Calculated properties

At the HSE06 level, Pt1 S4 Zr1 (space group P2/m, no. 10) shows a calculated electronic band gap of 1.2 eV. At the GGA-PBE level, ordered Ta0.5Nb0.5N (space group Imm2, no. 44) shows a CBM effective mass of 0.46 m0. According to HSEsol, fluorite TiO2 (space group Fm-3m) has a calculated smallest valence-to-conduction band gap at the same k-point of 3.308 eV. In the lab, TiO2 (anatase, I41/amd) shows a smallest direct gap of 3.5 eV. According to GGA-PBEsol, Mg4HfSnO8 (space group P2/m) has a total (electronic + ionic) dielectric constant of 13. According to GGA-PBEsol, Cr1 N2 Ta1 (space group P3m1, no. 156) ((10-10)-layered antiferromagnetic order) has an average volume per atom of 11 A^3/atom. At the GGA-PBE level, ordered W0.25Mo0.75Te2 (space group Imm2, no. 44) shows a calculated smallest valence-to-conduction band gap at the same k-point of 0.910 eV. According to Stillinger-Weber (force field), Cd3 Hg4 S4 Se3 (space group R3m, no. 160) (remark: without LO-TO splitting) has a highest-frequency Γ mode without LO–TO splitting of 363 cm-1. At the PW91 level, Al1 F6 Li1 Zn1 (space group P312, no. 149) shows a stiffness matrix element C13 of 59.26 GPa, a stiffness matrix element C33 of 139.7 GPa, a stiffness matrix element C44 of 41.93 GPa, a ν_H of 0.292, a longitudinal sound speed in the polycrystalline material of 6.113 km/s and a polycrystalline shear wave velocity of 3.314 km/s. At the r²SCAN level, a sheet of SnGeBi4Se8 (remark: doubtful) shows an electron affinity of 5.7 eV. At the PET-OMAD-S (machine-learned potential) level, B82 Ni2In (6 GPa) shows an average volume per atom of 13 A^3/atom. Experimentally, Ni2In (P63/mmc) at ambient pressure has a volume of 13.56 Å³/atom (diffraction). According to GGA-PBE, λ-MnO2 has a largest on-site spin moment of 2.847 Bohr magnetons. In experiments on MnO2 (rutile, P42/mnm), the ordered moment is 2.34 μB (for Mn, neutron scattering). According to GGA-PBEsol, ordered W0.5Mo0.5PBr (space group P-6m2, no. 187) (2 GPa) has a density of states within about 0.2 eV of the Fermi energy of 0.912 states/eV per atom. At the GGA-PBE level, Al2 O6 Pb1 Sn1 (space group Imm2, no. 44) shows a mass density of 7.152 g/cm^3, an average distance from each atom to its closest neighbor of 1.975 Å, an a of 5.540 Å, a b-axis length of 7.586 Å, a c-axis lattice parameter of 5.258 Å and a Sn-site bond length averaged over the 5 nearest neighbours of 2.123 Å. At the PET-OMat-S (machine-learned potential) level, C6 Si5 Sn1 (space group P3m1, no. 156) shows a min. optical phonon freq. at Γ (imag. as negative) of 94.81 cm-1. According to PBE+U, orthorhombic HoCrO3 has an E_form of -3.2 eV per atom. At the WC level, PbSe (space group P63/mmc) shows a CBM effective mass of 0.21 m0. Measurements on PbSe (Fm-3m) find an electron mass of 0.07 m_e (300 K). According to HSE06@PBE, a nanosheet of ordered W0.5Mo0.5Se2 has an ionization potential (IP) of 5.4 eV. According to AM05, Au1 Co3 (space group Pm-3m, no. 221) has a calculated electronic band gap of 0.0 eV. According to LDA, Ge1 Ni3 Si2 (space group Pm, no. 6) (+2% [001] uniaxial strain) (remark: doubtful: the k-mesh, or the interpolation on it, may be too coarse) has an E_strained − E_unstrained of 1.295 meV per atom and a σ_uniaxial (tensile > 0) of 1.499 GPa. At the GGA-PBEsol level, Ta1 Ti1 W2 (space group P-3m1, no. 164) (+1% [11-20] uniaxial strain) shows an average volume per atom of 16 A^3/atom. According to rev-vdW-DF2, Pt1 Se4 Ti1 (space group P-3m1, no. 164) (-2% (0001) biaxial strain) has an a of 3.586 Å, a c-axis lattice parameter of 11.41 Å, a mass density of 7.305 g/cm^3, an average distance from each atom to its closest neighbor of 2.536 Å, a minimum first-shell coordination distance d_min of Se of 2.501 Å and a distance from Se to its farthest first-shell neighbor of 2.571 Å. At the GGA-PBE level, Ir2NiSi6 (space group Immm) shows a mass density of 7.598 g/cm^3, an average distance from each atom to its closest neighbor of 2.394 Å, an a of 3.974 Å, a b-axis length of 5.629 Å, a c-axis lattice parameter of 11.95 Å and an Ir-site bond length averaged over the 8 nearest neighbours of 2.468 Å. At the GGA-PBE level, Hf3Ti2N5 (space group R-3m) (+1% uniaxial strain along [11-20], other dimensions held) shows a density of states within about 0.2 eV of the Fermi energy of 0.408 states/eV per atom, an E_strained − E_unstrained of 1.578 meV per atom and a σ_uniaxial (tensile > 0) of 4.442 GPa. According to GGA-PBEsol, ordered Ge0.5Si2.5N4 (space group I-4, no. 82) (+1.6% (001) biaxial strain) has a CBM effective mass of 0.62 m0.